DFT results

r²SCAN+D3(BJ) gives MgSn5O6 (Pm, #6) (external pressure of 2.5 GPa) a hole effective mass mh* harmonically averaged over directions of 0.774 m₀. SevenNet-l3i5 (machine-learned potential) gives ZrWO4 (Pc) (remark: without LO-TO splitting) a maximum zone-center phonon frequency (no LO-TO splitting) of 713 cm⁻¹. DFT-r2SCAN gives RuCoPt2Si8 (P2/m, #10) (external pressure of 2.5 GPa) a DOS within ~0.4 eV of EF of 0.264 states/eV per atom. As measured, Y2GeO5 (C2/c) has b = 6.829 Å (300 K, powder XRD, on the paper's own axes). As measured, unstrained Y2GeO5 (phase not stated) has a density of 4.83 g/cm³. DFT-PBE predicts that Y2GeO5 (C2/c, #15) ((001) biaxial strain, ε = +1.6%) has an a-axis lattice constant of 15.17 Å, a length of lattice vector b of 7.031 Å, a unit-cell parameter c of 10.50 Å, a density of 4.633 g/cm³, an average distance from each atom to its closest neighbor of 1.940 Å and a minimum first-shell distance around Ge of 1.766 Å. EAM (force field) predicts that MoSi2-type AlAu2 (remark: without LO-TO splitting) has a maximum zone-center phonon frequency (no LO-TO splitting) of 225 cm⁻¹. GLLB-SC gives MgB2ZrO6 (R-3, #148) ((0001) biaxial strain, ε = -2.25%) an effective mass of electrons of 2.37 m₀. SevenNet-0 (machine-learned potential) gives FeNi2 (Cmcm, #63) a ΔEf of -0.05 eV per atom. PET-OMat-S (machine-learned potential) predicts that VTa2NbS8 (Pmmm, #47) (-3% biaxial strain parallel to (001), zero out-of-plane strain) has a total energy per atom referenced to zero strain of 32.89 meV/atom and a ⟨σ∥⟩ (tension positive) of -9.536 GPa. DFT-r2SCAN gives CaEuAl8 (Cmmm, #65) (remark: doubtful: it includes the strain energy of another functional's geometry) a ΔEf of -0.27 eV per atom. In the lab, unstrained GaS (P63/mmc) shows a smallest direct gap of 2.83 eV (single crystal, 298 K, E0 reflection peak at zone centre, possibly excitonic, same for both polarizations). PBE+D3 gives beta-GaS ((0001) biaxial strain, ε = +3%) a calculated lowest direct band-gap energy E_dir of 0.833 eV. MACE-MPA-0 (machine-learned potential) gives TaInSe2 (P-6m2, #187) (+3% shear, axes [0001] and [1-100]) a total energy per atom referenced to zero strain of 0.685 meV/atom and a shear stress of 0.298 GPa. DFT-r2SCAN gives MnS2 (Pnnm, #58) (remark: not the ground state; doubtful) a DOS within ~0.2 eV of EF of 0.274 states/eV per atom and a near-EF spin polarization of -94.83 %. DFT-PBEsol gives CuAgCl2 (P-4m2, #115) (external pressure of 2 GPa) an a-axis lattice constant of 3.668 Å, a density of 4.874 g/cm³, an average distance from each atom to its closest neighbor of 2.330 Å, a minimum first-shell distance around Cl of 2.264 Å, a largest Cl–ligand distance in the first coordination shell of 2.528 Å and a relative volume variation of -4.386 %. Stillinger-Weber (force field) predicts that Hg2STe (P-4m2, #115) has an average volume per atom of 29.1 A^3/atom. GFN1-xTB (tight binding) predicts that Ga6NAs5 (P3m1, #156) has a shear modulus (VRH average) of 26.62 GPa, a VRH-averaged elastic modulus E of 69.71 GPa, an elastic modulus C11 of 97.90 GPa, an elastic modulus C12 of 51.68 GPa, an elastic modulus C13 of 31.64 GPa and an elastic modulus C33 of 122.7 GPa. DFT-r2SCAN predicts that In2GaAlS5O (Cm, #8) (uniaxially strained by -3.6% along [010], zero transverse strain) has an average distance from each atom to its closest neighbor of 2.250 Å, a minimum first-shell distance around S of 2.230 Å and a largest S–ligand distance in the first coordination shell of 2.800 Å. PBE+D3(BJ) gives MoReSe4 (P-6m2, #187) an average volume per atom of 19.4 A^3/atom. In the lab, unstrained Si (diamond cubic, Fd-3m) shows a highest zone-centre phonon of 520 cm⁻¹ (single crystal, micro-Raman). PET-OMAD-S (machine-learned potential) predicts that beta-tin Si (I41/amd) (+2.4% uniaxial strain along [110]) (remark: without LO-TO splitting) has a maximum zone-center phonon frequency (no LO-TO splitting) of 328 cm⁻¹. DFT-PBEsol gives BaLaCo2O6 (P4/mmm, #123) ((001) biaxial strain, ε = -2%) a DOS within ~0.2 eV of EF of 0.831 states/eV per atom, a near-EF spin polarization of -78.95 %, a total energy per atom referenced to zero strain of 6.435 meV/atom and a ⟨σ∥⟩ (tension positive) of -4.119 GPa. DFT (LDA) predicts that LiCdAuSn (F-43m) has a ΔEf of -0.32 eV per atom. MACE-MPA-0 (machine-learned potential) predicts that Cd2ZnTe3 (Imm2) (-0.75% uniaxial strain along [001]) has a minimum optical phonon frequency ω_min at the Γ point (imaginary modes negative) of 36.24 cm⁻¹. DFT-PBE predicts that KCo2Se2 (I4/mmm) (at 1.5 GPa) has a magnetization M of 0.40 μB/atom. rev-vdW-DF2 gives Ge2Sc2S5 (P-3m1) (on the lattice of Ge2Ga2S5) an average distance from each atom to its closest neighbor of 2.560 Å and an avg. NN distance at the Sc site (3 neighbors) of 2.452 Å. DFT-r2SCAN predicts that a sheet of InSe has an electron affinity χ of 4.27 eV.